Simulation summary

With DFT-PBE, we obtain for Pb2SnZrO6 (Fm-3m) (remark: without LO-TO splitting) a highest-frequency Γ mode without LO–TO splitting of 780 1/cm.
Calculations on AlB2N3 (Cm) ((001)-plane biaxial strain: +1.2%) with rev-vdW-DF2 yield a maximum distance from Al to its first-shell neighbors of 1.990 Å and a strain perpendicular to the (001) plane of -1.155 %.
With PBE0@PBE, we obtain for MgZnO2 (Cm) a calculated lowest direct band-gap energy E_dir of 4.317 eV. As measured, MgZnO2 (alloy, P63mc) has a band gap of 4.5 eV (film).
With GLLB-SC, we obtain for CdZn2Te3 (C2221) ((100)-plane biaxial strain: +2.25%) a directional harmonic mean hole mass ⟨1/mh*⟩⁻¹ of 0.212 mₑ.